CaCo3V4O12 (Im-3)
functional: r2SCAN, with independent particles
film k at 193 nm: 1.22
film n at 193 nm: 1.90

W6Fe7 (R-3m)
functional: r2SCAN
volume per atom: 13 A^3/atom

Ba4Nb14O23 (Cmmm)
functional: r2SCAN
total magnetic moment per atom: 0.0 μ_B/atom

ZrTaC2 (I4_1/amd)
functional: r2SCAN
shear elastic modulus: 207 GPa
tensile modulus: 501 GPa

Sc3Zn11 (Immm)
functional: r2SCAN, from the optical spectrum
conduction-electron plasma energy: 4.15 eV

LaYO2(O2) (P2_1/m)
functional: r2SCAN0
volume per atom: 16 A^3/atom

BaTe3O7 (P21/c)
functional: HSE06
total magnetic moment per atom: 0.0 μ_B/atom

beta-beryllia
functional: r2SCAN
volume per atom: 7 A^3/atom
expt.: volume = 6.97 Å³/atom (diffraction)

Ta4SiB(102) slab (P4/mcc)
functional: r2SCAN
electron work function: 4.2 eV

ScFeAl (Amm2), ISPIN = 1
functional: r2SCAN
volume per atom: 15 A^3/atom

Mn3Fe(110) slab (Immm)
functional: r2SCAN
surface energy: 2.1 J/m^2

BaPd(010) slab (Cmcm)
functional: r2SCAN
electron work function: 2.0 eV

HgBeTe2 (I-42d), temperature: 600, carriers: electrons, doping: 19
functional: r2SCAN's bands with HSE06's correction to the gap (with spin-orbit coupling)
theoretical fundamental gap including spin–orbit effects: 1.60 eV

La6WO12 (R-3)
functional: r2SCANh
total magnetic moment per atom: 0.0 μ_B/atom

C14 Laves phase TmRu2
functional: r2SCAN
remark: 4f levels left out
theoretical band gap: 0.0 eV

Nb3Te4(11-20) slab (P6_3/m)
functional: r2SCAN+rVV10
surface energy: 0.8 J/m^2

ScPt6Sn (Fm-3m)
functional: r2SCAN
total magnetic moment per atom: 0.0 μ_B/atom

Ca3Al2P4 (C2/c)
functional: full matrix elements in PBEsol, on HSE06's bands
μn computed using full matrix elements: 36 cm²/(V s)
hole mobility calculated with full matrix elements: 99 cm²/(V s)

Ag2InGaO4 (P-3m1)
functional: ensemble Monte Carlo (on r2SCAN's valleys corrected by HSE06)
remark: still rising where the simulation ends
peak drift velocity vp of electrons at 600 K: 1.778 10⁷ cm/s

AgMgInSe3 (Cm)
functional: r2SCAN's bands fitted to HSE06's (with spin-orbit coupling)
HSE06 band gap of the underlying bands, including spin–orbit coupling: 1.21 eV

CaPt4Si2 (P42/mnm)
functional: r2SCAN
total magnetic moment per atom: 0.0 μ_B/atom

ScPaSe4 (R-3m)
functional: r2SCANh
ε(0): 36

Al2SiO5 (Pnnm)
functional: r2SCAN+rVV10
bulk modulus: 162 GPa
expt.: bulk modulus = 158 GPa (andalusite, single crystal, Reuss average from single-crystal constants, Brillouin scattering)

scandium oxysulfide (Sc2O2S) (P-3m1)
functional: r2SCAN
volume per atom: 14 A^3/atom
expt.: Sc2O2S (P63/mmc): volume = 13.43 Å³/atom (diffraction)

Sr2Ni5Zn5(010) slab (Cmmm), ISPIN = 1
functional: r2SCAN
surface energy: 1.2 J/m^2

Na5Pd2Tl5 (R-3m)
functional: r2SCAN
shear elastic modulus: 14 GPa
tensile modulus: 36 GPa

strontium copper tellurate (Sr2CuTeO6) (I4/m), (101) slab
functional: r2SCAN
remark: perhaps lowered by a distortion
surface energy: 1.3 J/m^2

defect chalcopyrite zinc thiogallate (I-4)
functional: HSE06
volume per atom: 21 A^3/atom

LiMg3Ga3(010) slab (Cmcm)
functional: r2SCAN
surface energy: 0.7 J/m^2

MgGa5O8 (F-43m)
functional: r2SCAN
variation of reflectance R with polarisation at 633 nm: 0 points
CIELAB a* − b*: 20.9

chalcopyrite copper gallium telluride
functional: Boltzmann equation in r2SCAN+rVV10
proportion of κL due to wave-like phonon tunnelling at room temperature (Boltzmann equation, r2SCAN): 1.21 %
κph anisotropy ratio (max/min, 300 K, r2SCAN-BTE): 1.00
lowest directional κL at room temperature (r2SCAN, phonon BTE): 13.14 W m⁻¹ K⁻¹
mean relative phonon linewidth at room temperature (BTE, r2SCAN): 1.00 %
isotropically averaged lattice contribution to the thermal conductivity at room temperature (vdW-corrected r2SCAN): 13.1 W m⁻¹ K⁻¹
expt.: thermal conductivity = 0.064 W/(cm K) (chalcopyrite)

La2In3Sn3 (Pmmm)
functional: r2SCAN
average interband ε2 from 800 to 2500 nm: 46.6
average C_abs/V of a small sphere in water (λ = 700–1350 nm): 3.18 μm² per μm³
average C_abs/V of a small sphere in water (λ = 400–700 nm): 15.4 μm² per μm³